Calculated properties

- LuAlO3 [P63/mmc]: r2SCAN ε(0) 14.3; vs lab value: LuAlO3 (orthorhombic, Pnma): static permittivity 12 (film, accumulation capacitance)
- La2MgZrO6 [P21/c]: r2SCAN ε(0) 32.6
- monoclinic CsGaTe2 [C2/c]: r²SCAN+rVV10 ε(0) 8.8
- monoclinic BAsO3 [Cc]: r2SCAN ε(0) 5.8
- tetragonal ThSi4O10 [P4/ncc]: r2SCAN ε(0) 7.2
- tetragonal Li2Be(CN2)2 [P42/mcm]: HSE06 ε(0) 5.1
- rhombohedral KLaO2 [R-3m]: HSE06 ε(0) 18.5
- orthorhombic Cs3Pb2F7 [Cmc21]: r2SCAN ε(0) 12.0
- NbO2Cl [Ama2]: r²SCAN+rVV10 ε(0) 23.6
- tetragonal ordered K0.5Na0.5AlSe2 [I422]: r²SCAN+rVV10 ε(0) 14.8
- Li2HgO2 [I4/mmm]: r2SCAN ε(0) 5.0
- rhombohedral TlGeCl3 [R3c]: r2SCAN ε(0) 12.1
- monoclinic CaSnP2Se6 [Pc]: r2SCAN ε(0) 21.0
- Ca2TiSiO6 [P21/c]: r2SCAN ε(0) 31.8
- monoclinic aluminum orthovanadate [C2/m]: r2SCAN ε(0) 19.6
- La3Sb5O12 [I-43m]: r2SCAN ε(0) 19.5
- hexagonal RbMgBr3 [P63/mmc]: r²SCAN+rVV10 ε(0) 9.3
- triclinic ordered K0.5Na0.5BO2 [P1]: r2SCAN ε(0) 6.5
- orthorhombic Na6BiTeF [Cmcm]: r2SCAN ε(0) 15.4
- rhombohedral Pb3Sb2Te2S4 [R-3m]: r²SCAN+rVV10 ε(0) 134.5
- rhombohedral CsPb2ClF4 [R-3m]: r²SCAN+rVV10 ε(0) 11.3
- triclinic YBr4O(ClO2) [P-1]: r²SCAN+rVV10 ε(0) 11.9
- monoclinic PdPtGe2Se2 [P21]: r²SCAN+rVV10 ε(0) 28.7
- orthorhombic GeIBr [Pnma]: r²SCAN+rVV10 ε(0) 17.9
- BaSmO(BO3) [P-6m2]: r2SCAN ε(0) 21.8
- tetragonal K2NbSbO6 [I4/mmm]: r2SCAN ε(0) 32.5
- orthorhombic Rb2PdAs2 [Cmcm]: r²SCAN+rVV10 ε(0) 10.7
- TaOF3 [Cmcm]: r²SCAN+rVV10 ε(0) 21.0
- K2PtTe2 [Immm]: r²SCAN+rVV10 ε(0) 9.6
- LaBi3S6 [Pmc21]: r²SCAN+rVV10 ε(0) 59.4
- monoclinic Sr2RhTaO6 [P21/c]: r2SCAN ε(0) 20.0
- rocksalt sodium fluoride: r²SCAN+rVV10 ε(0) 4.5; vs lab value: static permittivity 5.1